Calculated properties

cubic Ni$_2$AuSn (110) surface (space group No. 225), 6.5 Å slab
functional: DFT-PBEsol
work function Φ: 4.90 eV

orthorhombic InS (001) surface (space group No. 58), 7.9 Å slab
functional: HSE06@PBE
calculated energy band gap: 1.93 eV
lab value: bulk InS (Pnnm): band gap = 1.9 eV (single crystal, 300 K, optical measurements)

VTaC2 (space group P4/mmm), (110) surface, 4.3 Å film
functional: DFT-PBEsol
average nearest-neighbor distance: 2.056 Å
film thickness measured between the outermost atomic centers: 2.181 Å
shortest interatomic distance: 2.009 Å

monoclinic GaAl$_2$As$_3$ (space group No. 12), neutral $\mathrm{As_{Ga}}$ defect, 30-atom supercell
functional: DFT-PBE
density of states within about 0.4 eV of the Fermi energy: 0.416 states/eV per atom

trigonal CaGe$_2$ (space group No. 164), $\mathrm{Cd_{Ca}}$ defect, 1-in-9 replacement
functional: MACE-MPA-0 (machine-learned potential)
substitution energy E$_{sub}$: 1.89 eV

rutile VO2 (space group P42/mnm), (100) surface, 4.5 Å film
functional: MACE-MPA-0 (machine-learned potential)
surface energy: 0.83 J m-2

Na5Cl3I2 (space group C2/m)
functional: DFT-PBE
lattice constant a: 14.10 Å
unit-cell parameter b: 4.284 Å
lattice constant c: 10.55 Å
density: 2.843 g/cm3
average nearest-neighbor distance: 2.898 Å
β (conventional cell): 119.5 °

KRb2Au3Sb2 (space group R-3m, no. 166)
functional: DFT-PBEsol
volume per atom: 31.6 Å³ per atom